Simulation summary

Crystal; Symmetry; Case; Method; Remark; Result; expt.
Mo2S6W; Cm, No. 8; isolated sheet, 2 layers; PBE+D3(BJ); doubtful; CBM depth below vacuum 4.1 eV; -
LiNbO3; C2/c; (001) surface, 19.6 Å film; r2SCAN+D3(BJ)-ATM; -; calculated lowest direct bandgap 3.197 eV; bulk LiNbO3 (R3c): smallest direct gap = 4.12 eV (optical absorption)
(111)-oriented fcc Ni surface; -; 12.2 Å film; DFT-LDA; -; WF 5.4 eV; work function = 5.4 eV (single crystal, (111) face, photoemission)
Ga5InN6; R3, No. 146; Zn-on-Ga substitution (site 2 of 3), 20% Zn; DFT (PBEsol); doubtful; "total spin moment per cell 0.115 Bohr magnetons; maximum site-projected spin moment 0.023 Bohr magnetons"; -
AlN; -; (001) surface slab, about 8 Å thick, with Sc for the outermost Al; revPBE; -; IP 2.3 eV; -
rock-salt InSe; Fm-3m; (110) surface, 6.3 Å film; PET-OMat-S (machine-learned potential); -; surface energy 0.2 J m⁻²; -
(010)-oriented SSeTeZn3 surface; Cm, No. 8; 8.2 Å film; PBE+D3(BJ); -; CBM depth below vacuum 3.7 eV; -
In2Ga3AlSbAs5; Cm; Ge substituting for In (next to 2 As and 2 Sb), 1 in 6; PBE+D3(BJ); doubtful: it includes the strain energy of another functional's geometry; energy of substitution 0.4 eV; -
(111)-oriented Cs2GeI6 surface; Fm-3m, No. 225; 19.6 Å film; DFT (PBE); -; WF 5.4 eV; -
(110)-oriented CoFe5Ni4 surface; P2/m, No. 10; 8.5 Å film; WC; -; "density of electronic states g(E) within roughly 0.2 eV on either side of the Fermi level 0.938 states/eV per atom; spin polarization P close to the Fermi level -57.23 %; maximum site-projected spin moment 3.098 Bohr magnetons"; -
Fe; I4/mmm, No. 139; neutral interstitial C, 32-atom cell; DFT (PBE); -; "density of electronic states g(E) within roughly 0.4 eV on either side of the Fermi level 1.224 states/eV per atom; spin polarization P close to the Fermi level 4.17 %; total spin moment per cell 3.24 Bohr magnetons; maximum site-projected spin moment 1.786 Bohr magnetons"; -
GaTi2; P6_3/mmc, No. 194; neutral Ti vacancy (11-fold site), 36-atom cell; DFT (PBEsol); -; density of electronic states g(E) within roughly 0.4 eV on either side of the Fermi level 1.079 states/eV per atom; -
wurtzite AlP; P6_3mc, No. 186; Te-on-P substitution, 1 in 18; revTPSS; doubtful: it includes the strain energy of another functional's geometry; energy of substitution 1.7 eV; -
GeSi3TiV; C222, No. 21; -; r2SCAN meta-GGA; -; enthalpy of formation -0.4 eV/atom; -
α-quartz O2Si; P3_121, No. 152; -; DFT (PBE); -; "a 5.022 Å; c 5.511 Å; calculated density 2.486 g cm⁻³; average nearest-neighbor distance 1.625 Å; min. internuclear distance 1.625 Å"; a = 4.91, c = 5.4 Å (low quartz (trigonal), low-temperature form, called beta in source), density = 2.66 g/cm³ (quartz (low), X-ray density)
BiAsSeTe2; -; sheet; rVV10; doubtful; CBM depth below vacuum 5.0 eV; -
CMoNTi; P3m1, No. 156; -; r2SCAN meta-GGA; -; total magnetic moment per atom 0.2 μB/atom; -
AsFMo; R3m, No. 160; -; PBE+D3(BJ); doubtful; hole effective mass (harmonic mean over directions) 1.782 m₀; -
(010)-oriented GeO4Ti surface; Cmmm, No. 65; 16.3 Å film; revPBE; -; CBM depth below vacuum 6.4 eV; -
Hg6SeTe5; Cm, No. 8; -; PET-OMAD-S (machine-learned potential); -; atomic volume 34 A^3/atom; -
Ge2Si2TiV; C2, No. 5; -; DFT (PBEsol); -; density of electronic states g(E) within roughly 0.2 eV on either side of the Fermi level 0.356 states/eV per atom; -
β-Si3N4; P63/m; C substituting for N (site 1 of 2), 6.25% C; PBE+D3(BJ); -; "total spin moment per cell 1 Bohr magnetons; maximum site-projected spin moment 0.785 Bohr magnetons"; -
Mo2S8TaW; Cm, No. 8; isolated sheet, 1 layer; rev-vdW-DF2; -; calculated band-gap energy 0.0 eV; -
Al; Fm-3m; (311) surface, 8.5 Å film; EAM (force field); -; surface energy 1.0 J m⁻²; Al (Fm-3m): mean surface energy = 0.98 J/m²